First-principles data

Within optB86b-vdW, Ba<sub>6</sub>SbB<sub>3</sub>S<sub>12</sub> (P2<sub>1</sub>/c, monoclinic) is found to have a lattice constant a of 12.857 angstrom, a cell parameter along the b axis of 21.034 angstrom, a lattice parameter c of 8.340 angstrom and a β of 101.52 deg.
Within HSE06 hybrid DFT, cubic SiP<sub>2</sub> is found to have a lattice constant a of 5.692 angstrom. Experimentally, SiP2 (Pa-3) has a = 5.707 Å (298 K, diffraction).
calcite CaCO3 (R-3c) was studied in rev-vdW-DF2, where its theoretical smallest valence-to-conduction band separation at the same k-point equals 5.15 eV.
Within r2SCAN meta-GGA, β-RuP<sub>4</sub> (P-1, triclinic) is found to have a lattice constant a of 4.731 angstrom, a cell parameter along the b axis of 7.167 angstrom, a lattice parameter c of 7.544 angstrom, a lattice angle α of 111.09 deg, a β of 90.39 deg and an angle between the a and b axes of 100.51 deg. Experimentally, it has a = 4.713 Å (diffraction, on the paper's own axes).
iridarsenite (IrAs<sub>2</sub>) was studied in optB86b-vdW, where its theoretical band-gap energy equals 0.82 eV. Measurements on it find an optical gap of 1.0 eV (298 K, approximate).
Within DFT (PBE), Fe<sub>2</sub>BP<sub>3</sub>O<sub>12</sub> (P6<sub>3</sub>/m, hexagonal) is found to have a lattice constant a of 8.157 angstrom and a lattice parameter c of 7.536 angstrom. In the lab, Fe2BP3O12 (P63/m) shows a = 8.035, c = 7.416 Å (hexagonal, single crystal).
Within vdW-DF2, LaB<sub>4</sub> (P4/mbm, tetragonal) is found to have an average volume per atom of 11.6 Å3/atom. In experiments on it, the volume is 11.21 Å³/atom (diffraction).
Within r2SCAN-L, marcasite-type OsP<sub>2</sub> (Pnnm, orthorhombic) is found to have an average volume per atom of 15.0 Å3/atom. In the lab, OsP2 (Pnnm) shows a volume of 14.45 Å³/atom (120 K, diffraction).
FeBr<sub>2</sub> (P-3m1, trigonal) was studied in rev-vdW-DF2, where its heat of formation equals -0.42 eV per atom. When it is measured, the formation enthalpy is -57.15 kcal/mol, or -0.8261 eV/atom (298 K).
Within vdW-DF2, rutile OsO<sub>2</sub> is found to have a net spin moment of 0.00 μB/atom.
Within DFT (PBEsol), La<sub>3</sub>Se<sub>4</sub> (I-43d, cubic) is found to have a heat of formation of -2.05 eV per atom. In experiments on it, the formation enthalpy is -1.984 eV/atom (298 K).
Within r2SCANh, α-MgH2 (P42/mnm) (on the r2SCAN structure) is found to have a theoretical smallest valence-to-conduction band separation at the same k-point of 5.93 eV.
Within revPBE, GdSi (Pnma) is found to have an average volume per atom of 22.7 Å3/atom. Measurements on it find a volume of 22.12 Å³/atom (diffraction).
Within HSE06 hybrid DFT, spinel CoCr<sub>2</sub>O<sub>4</sub> (Fd-3m, cubic) is found to have a high-frequency relative permittivity of 4.69.
(NH<sub>4</sub>)<sub>6</sub>Sb<sub>4</sub>(SO<sub>4</sub>)<sub>3</sub>F<sub>12</sub> (P3, trigonal) was studied in revPBE+D3, where its heat of formation equals -1.20 eV per atom.
CsCl-type CsI (Pm-3m, cubic) was studied in DFT (PBE), where its bulk modulus equals 10 GPa. In experiments on it, the bulk modulus is 12.4 GPa (single crystal, 295 K, from single-crystal elastic constants).
β-HfB<sub>2</sub>O<sub>5</sub> was studied in r2SCAN0, where its polycrystalline shear modulus G equals 156 GPa, its isotropic Young's modulus equals 389 GPa, its isotropic Poisson's ratio equals 0.244, its elastic stiffness constant C<sub>11</sub> equals 443 GPa, its elastic stiffness constant C<sub>12</sub> equals 154 GPa and its elastic stiffness constant C<sub>13</sub> equals 117 GPa.
daubréelite (FeCr<sub>2</sub>S<sub>4</sub>) was studied in HSEsol, where its local spin moment on Fe equals 3.40 μB and its local spin moment on Cr equals 2.76 μB. Experimentally, FeCr2S4 (Fd-3m) has an ordered moment of 3.69 μB (for Fe, 4 K, neutron powder diffraction) and an ordered moment of 2.64 μB (for Cr, at 4 K, by neutron diffraction, on a powder).
Within B3LYP, B2 ScIr (Pm-3m) is found to have a lattice constant a of 3.241 angstrom. Experiment gives it a = 3.206 Å (diffraction).
Bi2CdS4 (C2/m) was studied in r2SCAN, corrected for spin-orbit coupling, where its theoretical band-gap energy equals 1.28 eV.
YAH (YAlO<sub>3</sub>) was studied in r2SCAN+rVV10, where its theoretical smallest valence-to-conduction band separation at the same k-point equals 4.68 eV.
Within BLYP, α-La is found to have an average volume per atom of 40.0 Å3/atom. When it is measured, the volume is 37.42 Å³/atom (diffraction).
marcasite FeTe2 (Pnnm) (on the r2SCAN structure) was studied in HSE06 with spin-orbit coupling, where its theoretical smallest valence-to-conduction band separation at the same k-point equals 1.46 eV.
Within vdW-DF2, Ti3AlC2 (P63/mmc) is found to have a heat of formation of -0.72 eV per atom.